Calculated properties

At the DFT-PBE level, Cr3S4-type Co3Se4 shows a maximum local magnetic moment of 0.89 Bohr magnetons, a μ_0M_s of 0.13 T, an absolute DOS spin polarization at EF of 24 % and an energy advantage of parallel spin alignment over the best alternative arrangement of -1 meV per magnetic atom. According to r2SCAN+U, LiFe2F6 (P321) has a ΔEf of -2.71 eV/atom. According to DFT-PBE, GdTiC2 (R-3m) has a G-modulus of 95 GPa and a Young's modulus of 240 GPa. At the r2SCAN+rVV10 level, CdXe2Br2 (P-3m1) shows a ΔEf of -0.69 eV/atom. At the r2SCAN+U+rVV10 level, MnI2 (P-3m1) shows a ΔEf of -0.85 eV/atom. Measurements on it find a formation enthalpy of -242.7 kJ/mol, or -0.8385 eV/atom (298 K). At the DFT-PBE level, ScCo3Al2 (P-3m1) shows a mean atomic volume of 12.7 Å³/atom. At the DFT-HSE06 level, Na2AgYCl6 (R-3) shows a theoretical minimum direct band gap of 5.46 eV. According to DFT-r2SCAN, BeSi(PO4)2 (C2) has a theoretical density of 2.55 g/cm³, a formation energy ΔEcp relative to the most competing phases of -4 meV atom⁻¹ and a cohesive energy of 5.80 eV/atom. According to r2SCAN+rVV10, Ge2As2Te (Cmc2_1) has a mean atomic volume of 26.0 Å³/atom. At the DFT-r2SCAN level, SrPt2Cu3 (P6/mmm) shows a theoretical density of 10.94 g/cm³, a cohesive energy of 4.52 eV/atom and a DOS at EF of 0.32 per eV per atom. According to DFT-r2SCAN, NpIr2Si2 (I4/mmm) has a theoretical density of 12.92 g/cm³, a formation energy ΔEcp relative to the most competing phases of 182 meV atom⁻¹, a cohesive energy of 6.44 eV/atom and a DOS at EF of 0.61 per eV per atom. At the r2SCANh level, CaCrO4 (I41/amd) shows a mean atomic volume of 13.5 Å³/atom. Experiment gives it a volume of 13.89 Å³/atom (diffraction). At the DFT-r2SCAN level, K2Si2O5 (Cccm) shows a theoretical E_gap of 4.91 eV. According to DFT-r2SCAN, TeO2 (Pnma) has a magnetic moment of 0.00 μ_B/atom. According to DFT-r2SCAN, K3Fe2Ge2S8 (P-1) has a maximum local magnetic moment of 3.32 Bohr magnetons, a μ_0M_s of 0.00 T, an absolute DOS spin polarization at EF of 0.0 % and an energy advantage of parallel spin alignment over the best alternative arrangement of -96 meV per magnetic atom. At the DFT-r2SCAN level, Ra2Mn2O5 (I4/mmm) shows a mean atomic volume of 14.6 Å³/atom.